Formula, Space group, System, Functional, Remark, Result, expt.
PaAl4, Imma, -, r2SCAN meta-GGA, -, computed VBM–CBM gap 0.00 eV, -
Co4I3Br9, C2, no spin, r²SCAN+rVV10, -, heat of formation -0.40 eV per atom, -
half-Heusler LiZnAs, F-43m, -, r²SCANh, -, computed E_g (direct) 1.72 eV; ρ_calc 4.75 g/cc, "band gap 1.51 eV (300 K, optical absorption edge), density 4.58 g/cm³ (zincblende)"
NaMnVO4 (sodium manganese vanadium oxide), Cc, -, r²SCAN+U, -, ρ_calc 3.58 g/cc; formation energy with respect to competing phases 14 meV atom⁻¹, -
CoHfN (cobalt hafnium nitride), P4/nmm, -, r2SCAN meta-GGA, -, computed VBM–CBM gap 0.00 eV, -
S4N2, P42nm, -, r²SCAN+D4, -, magnetization M 0.00 Bohr magnetons per atom, -
Ni3Cr3SiP2, P-62m, -, r2SCAN meta-GGA, -, shear modulus 87 GPa; Young's modulus of elasticity 218 GPa, -
SrAs2O6, P63/mcm, -, r2SCAN meta-GGA, -, volume 12.4 Å³/atom, -
Tl2C15F2, Pm, -, r²SCAN+rVV10, -, heat of formation -0.38 eV per atom, -
Mg3W2Cl12 (magnesium tungsten chloride), P-31m, -, r²SCAN+U, -, magnetization M 0.00 Bohr magnetons per atom, -
Hg9O8Cl2, P-1, -, r²SCAN+D4, -, heat of formation -0.48 eV per atom, -
BaBOF3, P21, -, r2SCAN meta-GGA, -, volume 12.8 Å³/atom, BaBOF3 (Pnma): volume 14.17 Å³/atom (diffraction)
TiSe2S, P21/m, -, HSE06 hybrid DFT, -, computed E_g (direct) 0.75 eV, -
Li2Fe2NbO6 (lithium iron niobium oxide), P1, -, r²SCAN+U, -, maximum local magnetic moment 3.85 μ_B; μ_0M 0.00 T; energetic preference for ferromagnetism over the lowest-lying alternative ordering -48.2 meV per magnetic atom, -
Ni2B (nickel boride), C2/m, no spin, r2SCAN meta-GGA, -, ρ_calc 8.12 g/cc; E_coh 5.44 eV per atom; DOS at the Fermi level 0.43 per eV per atom, "Ni2B (CuAl2 type, I4/mcm): density 7.9 g/cm³"
Li3MnFe4O8 (lithium manganese iron oxide), P1, -, r2SCAN meta-GGA, -, ρ_calc 3.96 g/cc; E_coh 4.92 eV per atom, -
Be2PI, Pmmn, -, r²SCAN+rVV10, -, computed VBM–CBM gap 1.21 eV, -
Cr3PtN (chromium platinum nitride), P-4m2, -, r2SCAN meta-GGA, -, volume 12.4 Å³/atom, -
LaBi3O2Se4, R3m, -, HSE06+D3, -, computed VBM–CBM gap 1.28 eV, -
CaAu2O4 (calcium gold oxide), I41/a, -, r²SCAN with spin-orbit coupling, -, "r2SCAN spin splitting at the valence band maximum 0.000 meV; α_R (VBM, r2SCAN) 0.00 eV Å; r2SCAN spin splitting at the conduction band minimum 0.000 meV; r2SCAN Rashba coefficient α_R at the CBM 0.00 eV Å; ΔE_valley (VBM, r2SCAN) 0.000 meV", -
BeCaSiO4, P1, -, G0W0@r²SCAN, -, "computed minimum direct gap minus fundamental gap from G0W0, excluding exciton binding 0.06 eV", -
Fe2Hf3Ta2O13 (iron hafnium tantalum oxide), C2/m, -, DFT (PBE), -, volume 13.7 Å³/atom, -
LiPrSn intermetallic, F-43m, -, HSE06 hybrid DFT, 4f levels left out, computed VBM–CBM gap 0.00 eV, -
Rb2MoF5 (rubidium molybdenum fluoride), P4/mmm, -, r2SCAN meta-GGA, -, maximum local magnetic moment 1.65 μ_B; μ_0M 0.00 T; energetic preference for ferromagnetism over the lowest-lying alternative ordering -51 meV per magnetic atom, -
ZnMnSe2, Pna21, -, r²SCAN+rVV10, -, volume 23.5 Å³/atom, -
CuSrSi2O6, P-1, -, r²SCAN+rVV10, -, magnetization M 0.00 Bohr magnetons per atom, -
VReBr6, R3, -, a test of r²SCAN+U+rVV10's magnetic order (no splitting calculated), -, HSE06-calculated average altermagnetic (AM) splitting of opposite-spin bands 0.000 eV, -
Ba2FeRuO6 (barium iron ruthenium oxide), I4/mmm, -, r²SCAN+U, -, magnetization M 0.00 Bohr magnetons per atom, -
orthorhombic VCaO3, Pnma, -, r2SCAN meta-GGA, -, ρ_calc 4.33 g/cc; formation energy with respect to competing phases -21 meV atom⁻¹; E_coh 6.08 eV per atom; DOS at the Fermi level 0.31 per eV per atom, "density 4.291 g/cm³ (perovskite type, X-ray cell volume)"
NbSiO4, I41/amd, -, DFT (PBE), -, magnetization M 0.00 Bohr magnetons per atom, -
ScIn7 intermetallic, P4/mmm, -, r2SCAN meta-GGA, -, volume 24.6 Å³/atom, -
Cs3CoSe3, P-1, -, r²SCAN+rVV10, -, maximum local magnetic moment 2.50 μ_B; μ_0M 0.00 T; energetic preference for ferromagnetism over the lowest-lying alternative ordering -9 meV per magnetic atom, -